Al2PdGe2 (space group P-3m1) was studied in PET-OMat-S (machine-learned potential), where its Hill shear modulus equals 6.26 GPa, its VRH-averaged elastic modulus E equals 18.28 GPa, its C11 equals 104.2 GPa, its C12 equals 79.75 GPa, its C13 equals 68.29 GPa and its C33 equals 76.41 GPa.
Within MACE-MPA-0 (machine-learned potential), Cd4SeTe3 (space group P-4m2) is found to have a Hill shear modulus of 12.02 GPa, a VRH-averaged elastic modulus E of 32.30 GPa, a C11 of 54.60 GPa, a C12 of 18.14 GPa, a C13 of 29.80 GPa and a C33 of 44.53 GPa.
Within MACE-MPA-0+D3(BJ) (machine-learned potential), layered CoLiO2 (space group R-3m) is found to have a Hill shear modulus of 70.76 GPa, a VRH-averaged elastic modulus E of 187.0 GPa, a C11 of 332.4 GPa, a C12 of 139.3 GPa, a C13 of 94.55 GPa and a C33 of 267.3 GPa. Experiment gives CoLiO2 (R-3m) a shear modulus of 80 GPa (pulse-echo ultrasound) and a Young's modulus of 198 GPa (pulse-echo ultrasound).
Ga2B3N4P (space group Imm2) was studied in PET-OMat-S+D3(BJ) (machine-learned potential), where its Hill shear modulus equals 160.2 GPa, its VRH-averaged elastic modulus E equals 387.6 GPa, its Poisson's ratio from the Hill-averaged bulk and shear moduli equals 0.210, its empirically estimated Vickers hardness equals 24.18 GPa, its longitudinal acoustic velocity (polycrystalline average) equals 9.580 km s⁻¹ and its polycrystalline shear wave velocity equals 5.803 km s⁻¹.